r2SCAN gives K2NiF4-type CrSr₂O₄ a largest atomic magnetic moment of 1.59 Bohr magnetons, a Js of 0.00 T, a modulus of the electron spin polarization P(EF) of 0.00 % and an energetic preference for ferromagnetism over the lowest-lying alternative ordering of -15 meV per magnetic atom.

r²SCAN+rVV10 predicts that NaAlH4 (I41/a) has a ΔEf of -0.22 eV per atom. Experiment gives it a formation enthalpy of -27 kcal/mol, or -0.195 eV/atom (298 K, crystalline).

r2SCAN gives tetragonal Pt₂NiTa(111) (I4/mmm) (spin-restricted) a vacuum work function of 4.72 eV.

r²SCAN+rVV10 predicts that tetragonal SnSrLi₂Te₄ (I-42m) has a mean atomic volume of 31.6 Å³ per atom.

r2SCAN gives monoclinic Ba₂GeAs₂ (P2₁/c) a calculated density of 5.19 g/cm^3, an energy above the convex hull of competing phases of -16 meV/atom and a cohesive energy of 3.84 eV per atom.

r²SCAN+D4 predicts that BiGeTe3 (R-3) has a net magnetization of 0.00 Bohr magnetons per atom.

HSE06 gives Bi2(TeO4)(TeO3)2 (C2/c) a net magnetization of 0.00 Bohr magnetons per atom.

r2SCAN gives tetragonal Rh₈V(110) (I4/mmm) a vacuum work function of 4.83 eV.

r2SCAN predicts that cubic Laves phase Ru₂Th has a mean atomic volume of 18.6 Å³ per atom. When it is measured, the volume is 18.67 Å³/atom (diffraction).

HSE06 gives monoclinic Ag₃YP₂S₈ (C2/c) a mean atomic volume of 22.7 Å³ per atom.

r2SCAN gives Heusler GaTaCo₂ a mean atomic volume of 12.9 Å³ per atom. In experiments on it, the volume is 12.99 Å³/atom (diffraction).

r2SCAN predicts that tetragonal CaLi₂SiSe₄ (I-42m) has a calculated density of 3.66 g/cm^3, an energy above the convex hull of competing phases of 17 meV/atom and a cohesive energy of 3.83 eV per atom.

r²SCAN+rVV10 predicts that rhombohedral Ge₄As₂Te₇ (R-3m) has a mean atomic volume of 27.1 Å³ per atom.

r2SCAN predicts that NaLaTiO4 (P4/nmm) has a calculated density of 4.91 g/cm^3, an energy above the convex hull of competing phases of 2 meV/atom and a cohesive energy of 6.25 eV per atom.

HSE06 gives orthorhombic NbLiRb₂S₄ (Fddd) a computed band-gap energy of 3.28 eV.

PBEsol+DMFT at 600 K with a fixed double counting, paramagnetic gives tetragonal Ga₅Mn₂ (P4/mbm) a DMFT gap in the paramagnetic phase of 0.0 eV, a highest DMFT-calculated instantaneous local moment along the quantization axis of 2.79 Bohr magnetons and a max. long-lived local moment mz (DMFT, PM phase) of 2.20 Bohr magnetons.